Calculated properties

## Ga3AlSb3N (space group Pmm2)
WC results
density of states within about 0.4 eV of the Fermi level: 0.163 states/eV per atom

## hexagonal close-packed Os
DFT (r2SCAN) results
remark: doubtful
density of states within about 0.4 eV of the Fermi level: 0.554 states/eV per atom

## PbNi₂Sn₂O₇ (space group No. 139)
DFT (PBEsol) results
remark: not the ground state
density of states within about 0.4 eV of the Fermi level: 0.160 states/eV per atom
spin polarisation near the Fermi level: -16.84 %
shear modulus (Hill average): 67.20 GPa
Young's modulus (Hill average): 176.8 GPa
elastic constant C11: 281.8 GPa
elastic constant C12: 125.1 GPa

## FeSn2 (space group Fmmm)
DFT (LDA) results
density of states within about 0.4 eV of the Fermi level: 0.526 states/eV per atom
largest spin moment on one atom: 1.947 μB
lab value: FeSn2 (I4/mcm): ordered moment = 1.7 μB (for Fe, at 5 K)

## PdTe₅ (space group No. 10)
hybrid DFT (HSE06) results
density of states within about 0.4 eV of the Fermi level: 0.314 states/eV per atom

## Ti₃WO₈ (space group No. 71)
MS-B86bl results
density of states within about 0.4 eV of the Fermi level: 0.400 states/eV per atom
spin polarisation near the Fermi level: 49.05 %
largest spin moment on one atom: 0.808 μB

## WAu5 (space group P2/m)
optB88-vdW results
density of states within about 0.4 eV of the Fermi level: 0.891 states/eV per atom

## LaCuO3 (space group R-3c)
WC results
density of states within about 0.4 eV of the Fermi level: 0.273 states/eV per atom

## In (space group No. 229)
DFT (LDA) results
density of states within about 0.4 eV of the Fermi level: 0.442 states/eV per atom
Drude plasma energy (mean over directions): 10.82 eV
resistivity times mean free path, ρλ (mean over directions): 6.799 10⁻¹⁶ Ω m²
lab value: In (I4/mmm): plasma energy = 10.9 eV (unrestricted Drude plus two-Lorentz fit)

## La₃Y₂LuSb₃As₃ (space group No. 8)
optB88-vdW results
density of states within about 0.4 eV of the Fermi level: 0.171 states/eV per atom

## Mg₆Cu₂AuBi₃ (space group No. 71)
HISS results
remark: doubtful
density of states within about 0.4 eV of the Fermi level: 0.298 states/eV per atom

## Cr₂GaC (space group No. 12)
rev-vdW-DF2 results
density of states within about 0.4 eV of the Fermi level: 0.930 states/eV per atom
spin polarisation near the Fermi level: 3.02 %
largest spin moment on one atom: 0.767 μB

## Pd2InGaSn2 (space group P-4m2)
TM results
density of states within about 0.4 eV of the Fermi level: 0.373 states/eV per atom
energy of mixing from PdInSn and PdGaSn in the F-43m structure: 10.58 meV/atom

## 1T-VS₂
r2SCAN+SOC results
density of states within about 0.4 eV of the Fermi level: 0.537 states/eV per atom
largest spin moment on one atom: 1.157 μB
largest orbital moment on one atom, in size: 0.013 μB

## VCu3 (space group P4/mmm)
vdW-DF3-opt2 results
density of states within about 0.4 eV of the Fermi level: 0.693 states/eV per atom

## Mg3NiPd2 (space group P4/mmm)
r2SCAN+rVV10 results
density of states within about 0.4 eV of the Fermi level: 0.356 states/eV per atom

## W₂Ga (space group No. 69)
DFT (PBEsol) results
remark: doubtful: the average over energy may be far from the value at the Fermi level itself, and can even change the other way
density of states within about 0.4 eV of the Fermi level: 0.659 states/eV per atom

## In₃Au₆BiSb₂ (space group No. 1)
optB88-vdW results
density of states within about 0.4 eV of the Fermi level: 0.383 states/eV per atom

## TaMoRu₂Au₂ (space group No. 38)
DFT (r2SCAN) results
density of states within about 0.4 eV of the Fermi level: 0.615 states/eV per atom
highest zone-centre vibration of the computed cell: 231.4 cm⁻¹

## Nb₃MoS₈ (space group No. 160), +3% biaxial strain in the (0001) plane
LDA (VWN) results
density of states within about 0.4 eV of the Fermi level: 0.718 states/eV per atom

## Cu₃Rh (space group No. 71)
DFT (PBEsol) results
density of states within about 0.4 eV of the Fermi level: 0.874 states/eV per atom
highest zone-centre vibration of the computed cell: 256.9 cm⁻¹

## awaruite (Ni₃Fe)
hybrid DFT (HSE06) results
density of states within about 0.4 eV of the Fermi level: 0.219 states/eV per atom
spin polarisation near the Fermi level: -0.80 %
largest spin moment on one atom: 3.567 μB
lab value: ordered moment = 3.1 μB (single crystal, for Fe, 300 K, atomically ordered, neutron scattering)

## cubic perovskite SrRuO₃
DFT (r2SCAN) results
density of states within about 0.4 eV of the Fermi level: 0.273 states/eV per atom
spin polarisation near the Fermi level: -55.92 %
highest zone-centre vibration of the computed cell: 710.2 cm⁻¹
largest spin moment on one atom: 1.268 μB
lab value: SrRuO3 (perovskite, Pnma): ordered moment = 1.4 μB (for Ru, neutron diffraction)

## SrRh₂Sb₂ (space group No. 154)
r2SCAN+rVV10 results
density of states within about 0.4 eV of the Fermi level: 0.331 states/eV per atom

## Co₃Ni (space group No. 187)
DFT (LDA) results
density of states within about 0.4 eV of the Fermi level: 1.158 states/eV per atom
spin polarisation near the Fermi level: -49.26 %
largest spin moment on one atom: 1.575 μB

## BaAu₂ZnIn (space group No. 22)
DFT (r2SCAN) results
density of states within about 0.4 eV of the Fermi level: 0.502 states/eV per atom

## YCo (space group No. 11)
DFT (LDA) results
density of states within about 0.4 eV of the Fermi level: 1.177 states/eV per atom

## Sn₄S₆TeSe (space group No. 6)
r2SCAN+rVV10 results
density of states within about 0.4 eV of the Fermi level: 0.076 states/eV per atom

## La2Lu4CuAg (space group I4mm)
AM05 results
density of states within about 0.4 eV of the Fermi level: 1.327 states/eV per atom

## Y₂Ag₃ (space group No. 139)
r2SCAN+D3(BJ)-ATM+SOC results
density of states within about 0.4 eV of the Fermi level: 0.585 states/eV per atom

## Ti2SeO (space group P-62m)
vdW-DF-cx results
density of states within about 0.4 eV of the Fermi level: 0.312 states/eV per atom

## LaYSeS (space group Cm)
DFT (r2SCAN) results
density of states within about 0.4 eV of the Fermi level: 0.444 states/eV per atom